First-principles data

Compound & Symmetry & System & measured & Theory & Result \\
\hline
Pd3Pt3GeSi2 & P-6 & - & - & PBEsol & density of states within about 0.2 eV of the Fermi level 0.190 states/eV per atom; shear modulus (Hill average) 57.72 GPa; Young's modulus (Hill average) 158.8 GPa; elastic constant C11 290.5 GPa; elastic constant C12 197.3 GPa; elastic constant C13 186.2 GPa \\
InLuOS & Cmme, orthorhombic & - & - & WC & density of states within about 0.2 eV of the Fermi level 0.281 states/eV per atom \\
TaVCN & P$\bar{6}$m2, hexagonal & - & - & r2SCAN & density of states within about 0.2 eV of the Fermi level 0.524 states/eV per atom; mean Fermi velocity 4.611 10⁵ m/s; Drude plasma energy (mean over directions) 5.333 eV; Drude plasma energy (in the basal plane) 4.521 eV; Drude plasma energy (along c) 6.667 eV; resistivity times mean free path, ρλ (mean over directions) 8.392 10⁻¹⁶ Ω m² \\
ScPdSi & P-62m & - & - & vdW-DF3-opt2 & density of states within about 0.2 eV of the Fermi level 0.570 states/eV per atom \\
Y$_3$O & R$\bar{3}$c, rhombohedral & - & - & LDA (VWN) & density of states within about 0.2 eV of the Fermi level 1.092 states/eV per atom \\
Sn$_2$Cu$_2$Sr & C2/m, monoclinic & - & - & PBEsol & density of states within about 0.2 eV of the Fermi level 0.399 states/eV per atom \\
In$_2$CoSc$_3$ & P4/mmm, tetragonal & biaxially strained by +1.2% in the (110) plane & - & PBEsol & density of states within about 0.2 eV of the Fermi level 0.554 states/eV per atom; largest spin moment on one atom 0.837 μB; energy relative to the unstrained cell 2.845 meV/atom; mean in-plane stress, positive in tension 1.798 GPa \\
vanadium diselenide (VSe$_2$) & P6$_3$/mmc, hexagonal & in the unit cell of VS$_2$ & - & r2SCAN+D3(BJ) & density of states within about 0.2 eV of the Fermi level 0.183 states/eV per atom; spin polarisation near the Fermi level -20.44 %; largest spin moment on one atom 0.930 μB \\
MnAsS$_4$ & C2/m, monoclinic & - & - & r2SCAN+rVV10+SOC & density of states within about 0.2 eV of the Fermi level 0.167 states/eV per atom; largest spin moment on one atom 2.857 μB; largest orbital moment on one atom, in size 0.002 μB \\
W2MoAl & P42/mmc & - & - & HISS & density of states within about 0.2 eV of the Fermi level 0.323 states/eV per atom \\
V$_5$Nb & Cmmm, orthorhombic & - & - & AM05 & density of states within about 0.2 eV of the Fermi level 1.639 states/eV per atom \\
Al$_3$RhIr$_2$Zr$_3$ & P$\bar{6}$2m, hexagonal & - & - & r2SCAN & density of states within about 0.2 eV of the Fermi level 0.496 states/eV per atom \\
Nb$_3$HfCN$_3$ & Amm2, orthorhombic & - & - & r2SCAN & density of states within about 0.2 eV of the Fermi level 0.283 states/eV per atom \\
ordered Mg$_{0.5}$Zn$_{0.5}$Sc & P4mm, tetragonal & - & - & HSEsol+SOC & density of states within about 0.2 eV of the Fermi level 0.605 states/eV per atom; mean Fermi velocity 4.613 10⁵ m/s \\
PbNbO3 & Pm-3m & - & - & HSE06 & density of states within about 0.2 eV of the Fermi level 0.338 states/eV per atom; shear modulus (Hill average) 27.31 GPa; Young's modulus (Hill average) 78.37 GPa; elastic constant C11 348.4 GPa; elastic constant C12 126.5 GPa; elastic constant C44 4.61 GPa \\
Ni$_2$LaMgP$_2$ & P$\bar{3}$m1, trigonal & - & - & HSEsol & density of states within about 0.2 eV of the Fermi level 0.325 states/eV per atom \\
FeLaGe$_3$ & I4mm, tetragonal & biaxially strained by -2.25% in the (001) plane & - & r2SCAN+SOC & density of states within about 0.2 eV of the Fermi level 0.456 states/eV per atom; energy relative to the unstrained cell 12.43 meV/atom; mean in-plane stress, positive in tension -4.933 GPa \\
Sn$_2$La & P$\bar{3}$m1, trigonal & - & - & vdW-DF2 & density of states within about 0.2 eV of the Fermi level 0.827 states/eV per atom; mean Fermi velocity 4.981 10⁵ m/s \\
TaO & R-3m & at 4 GPa & - & LDA & density of states within about 0.2 eV of the Fermi level 0.404 states/eV per atom; mean Fermi velocity 8.200 10⁵ m/s \\
GaCaBa & I4mm, tetragonal & - & - & LDA & density of states within about 0.2 eV of the Fermi level 0.764 states/eV per atom; mean Fermi velocity 3.982 10⁵ m/s \\
Bi$_2$GaBaLi & I$\bar{4}$m2, tetragonal & in the unit cell of LiBaAlBi$_2$ & - & PBEsol & density of states within about 0.2 eV of the Fermi level 0.140 states/eV per atom \\
ZrScSi$_4$ & F$\bar{4}$3m, cubic & - & - & PBEsol & density of states within about 0.2 eV of the Fermi level 0.690 states/eV per atom; shear modulus (Hill average) 4.61 GPa; Young's modulus (Hill average) 13.66 GPa; elastic constant C11 130.1 GPa; elastic constant C12 121.8 GPa; elastic constant C44 4.93 GPa \\
WVS3Se & P3m1 & +1.5% equibiaxial strain in (0001) & - & r2SCAN-L & density of states within about 0.2 eV of the Fermi level 0.286 states/eV per atom; spin polarisation near the Fermi level -70.85 %; largest spin moment on one atom 0.923 μB \\
RuBaTe & P$\bar{6}$m2, hexagonal & - & - & N12 & density of states within about 0.2 eV of the Fermi level 1.148 states/eV per atom; Drude plasma energy (mean over directions) 4.302 eV; Drude plasma energy (in the basal plane) 5.229 eV; Drude plasma energy (along c) 0.922 eV; resistivity times mean free path, ρλ (mean over directions) 12.10 10⁻¹⁶ Ω m²; resistivity times mean free path, ρλ (in the basal plane) 8.233 10⁻¹⁶ Ω m² \\
W & Im-3m & - & plasma energy = 6.2 eV (295 K, Drude fit); W (Im-3m): product of resistivity and mean free path = 10.1 10⁻¹⁶ Ω m² (film, by Fuchs' model, Fuchs-Sondheimer fit of resistivity against thickness) & MS2 & density of states within about 0.2 eV of the Fermi level 0.447 states/eV per atom; mean Fermi velocity 8.162 10⁵ m/s; Drude plasma energy (mean over directions) 7.598 eV; resistivity times mean free path, ρλ (mean over directions) 8.355 10⁻¹⁶ Ω m² \\
Co3CuAl2 & P4mm & +3% biaxial strain in the (001) plane, other dimensions held & - & optB88-vdW & density of states within about 0.2 eV of the Fermi level 0.790 states/eV per atom; spin polarisation near the Fermi level -38.78 %; largest spin moment on one atom 1.410 μB; energy relative to the unstrained cell 20.77 meV/atom; mean in-plane stress, positive in tension 8.984 GPa \\
TiCoPtGa & I-4m2 & at 8 GPa & - & HSE06 & density of states within about 0.2 eV of the Fermi level 0.084 states/eV per atom \\
Au$_3$Ti$_2$Ca & P4/mmm, tetragonal & - & - & LDA & density of states within about 0.2 eV of the Fermi level 1.300 states/eV per atom; spin polarisation near the Fermi level 1.10 %; largest spin moment on one atom 0.168 μB \\
InTi$_2$Hf$_3$ & Cmmm, orthorhombic & - & - & PBEsol & density of states within about 0.2 eV of the Fermi level 1.227 states/eV per atom; shear modulus (Hill average) 45.65 GPa; Young's modulus (Hill average) 120.4 GPa; Poisson's ratio (Hill average) 0.319; longitudinal speed of sound in a polycrystal 4.051 km/s; transverse speed of sound in a polycrystal 2.088 km/s \\
Rh$_7$Ta & Fm$\bar{3}$m, cubic & - & - & PBEsol & density of states within about 0.2 eV of the Fermi level 0.970 states/eV per atom; shear modulus (Hill average) 164.3 GPa; Young's modulus (Hill average) 415.1 GPa; elastic constant C11 451.6 GPa; elastic constant C12 211.8 GPa; elastic constant C44 203.0 GPa \\
CuCo$_2$Nb$_3$ & P$\bar{3}$m1, trigonal & - & - & HSE06 & density of states within about 0.2 eV of the Fermi level 0.587 states/eV per atom \\
Zn$_4$PdY & R3m, rhombohedral & - & - & WC & density of states within about 0.2 eV of the Fermi level 0.527 states/eV per atom \\